Calculated properties

DFT (r2SCAN) gives TiVGe in #139 a lowest q = 0 optical phonon frequency ν_opt (minus sign if imaginary) of 134.6 cm⁻¹.

hybrid DFT (HSE06) gives Al3GaP2Sb2 in #6 a computed electronic band gap of 1.45 eV.

DFT (r2SCAN) gives Cu3AlNi2 in #156 (using the Ru3AlNi2 cell parameters) a computed electronic band gap of 0.00 eV.

DFT (PBEsol) gives Au3VTe4 in #215 a compression modulus of 27 GPa.

r2SCAN+D3(BJ)-ATM+SOC predicts that InGa3P3Sb in #156 (-0.8% (11-20) biaxial strain) has a strain-induced change in total energy of 1.432 meV atom⁻¹ and an avg. in-plane stress (+ = tension) of -1.230 GPa.

B3LYP predicts that AgInGa4TeS3Se4 in #8 (remark: doubtful: it includes the strain energy of another functional's geometry) has an excess enthalpy over a mechanical mixture of P-42m AgInGa4S4Se4 and P-42m AgInGa4Te4Se4 of -0.452 meV atom⁻¹.

hybrid DFT (HSE06) gives Hg6ZnS2Se5 in #160 (shear strain of +3.38% between the [0001] and [1-100] directions) a strain-induced change in total energy of 1.582 meV atom⁻¹ and a τ of 0.544 GPa.

DFT (r2SCAN) predicts that HfTaNi4Si4 in #65 (P = 10 GPa) has a mean atomic volume of 12.4 A^3/atom.

DD-RSH-CAM predicts that Cu3NbSe3Te in #160 has a computed electronic band gap of 2.24 eV.

vdW-DF-cx predicts that TiPd2Cd in P4/mmm (on the lattice of TiPd2In) has a D(E) averaged from about 0.2 eV below to about 0.2 eV above EF of 0.925 states/eV per atom and a mean Fermi speed of 2.900 10⁵ m/s.

N12 predicts that AlB2P2As in #44 (P = 7.5 GPa) (remark: doubtful: the gap is so narrow that the bands may be crossed or inverted) has a computed electronic band gap of 0.13 eV.

DFT (r2SCAN) gives Mn6InGaC2 in #225 (-1% [001] uniaxial strain) a total magnetic moment per atom of 1.96 μB/atom.

DFT (PBEsol) gives CdZn3Se4 in #160 (-1.2% (11-20) biaxial strain) a computed smallest direct gap of 0.795 eV. In the lab, CdZn3Se4 (alloy, F-43m) shows a band gap of 2.46 eV (film, 15 K, photoluminescence).

DFT (PBEsol) gives Zn4RhCu in #139 a G_VRH of 49.26 GPa, a Hill Young's modulus EH of 128.7 GPa and a ν (Hill average) of 0.307.

DFT (r2SCAN) predicts that WMo2 in #123 has a bulk resistivity at room temperature of 6.4 μΩ cm.

hybrid DFT (HSE06) gives KAg3ZrSe4 in #215 (+0.8% [110] uniaxial strain) a computed smallest direct gap of 2.819 eV, a strain-induced change in total energy of 0.068 meV atom⁻¹ and a uniaxial stress σ (positive in tension) of 0.087 GPa.